Simulation summary

DFT-HSE06 run on M-type LuTaO4 (space group C2/c), -2.4% biaxial strain in the (001) plane finished: theoretical lowest direct band-gap energy E_dir = 5.697 eV
DFT-HSE06 run on CaNaP (space group No. 216) finished: theoretical lowest direct band-gap energy E_dir = 2.784 eV
DFT-HSE06 run on hexagonal delafossite CuYO2, +2.4% [11-20]/[1-100] shear strain finished: theoretical lowest direct band-gap energy E_dir = 4.085 eV
N12 run on ordered In0.5Al0.5P (space group No. 156), +3% (0001) biaxial strain, out-of-plane dimension fixed finished: theoretical lowest direct band-gap energy E_dir = 1.622 eV; vs experiment: In0.5Al0.5P (zincblende random alloy, F-43m): smallest direct gap = 2.6 eV (film, low-temperature optical absorption)
DFT-PBEsol run on Al4NPAs2 (space group No. 115) finished: theoretical lowest direct band-gap energy E_dir = 0.686 eV
HSEsol run on MgSrNI (space group No. 187) finished: theoretical lowest direct band-gap energy E_dir = 2.320 eV
HSE06+D3(BJ) run on CTe2 (space group Pa-3), at 1.5 GPa finished: theoretical lowest direct band-gap energy E_dir = 1.330 eV
DD-RSH-CAM run on Sr2Ca2As2S (space group I4/mmm) finished: theoretical lowest direct band-gap energy E_dir = 1.544 eV
DFT-HSE06 run on Al2GaP3 (space group No. 119), under an applied pressure of 1 GPa finished: theoretical lowest direct band-gap energy E_dir = 2.618 eV
mBEEF run on ordered In0.5Al0.5P0.75As0.25 (space group No. 160), +2% [0001] uniaxial strain, lateral dimensions fixed finished: theoretical lowest direct band-gap energy E_dir = 1.317 eV
DFT-HSE06 run on hafnium dioxide (HfO2) (space group No. 31), +1.12% [100]/[010] shear strain finished: theoretical lowest direct band-gap energy E_dir = 5.785 eV; vs experiment: unstrained HfO2 (monoclinic, P21/c): smallest direct gap = 5.61 eV (powder, 300 K, diffuse reflectance)
DFT-HSE06 run on strontium zincate (SrZnO2) (space group No. 166), biaxial ε∥ = -2%, (10-10) plane finished: theoretical lowest direct band-gap energy E_dir = 4.554 eV; vs experiment: SrZnO2 (Pnma): band gap = 3.95 eV (nanostructure, optical absorption edge)
SOGGA run on LaRa2AsO6 (space group No. 225) finished: theoretical lowest direct band-gap energy E_dir = 3.668 eV
DFT-r2SCAN run on ordered MgS0.8Te0.2 (space group No. 119), biaxial ε∥ = -1%, (001) plane finished: theoretical lowest direct band-gap energy E_dir = 2.483 eV
TM run on LaAuO2 (space group R-3m), at 8 GPa finished: theoretical lowest direct band-gap energy E_dir = 2.465 eV
GW (G0W0 from r2SCAN) run on In2AgPS2 (space group No. 119), using the AgIn2AsS2 cell parameters finished: theoretical lowest direct band-gap energy E_dir = 0.920 eV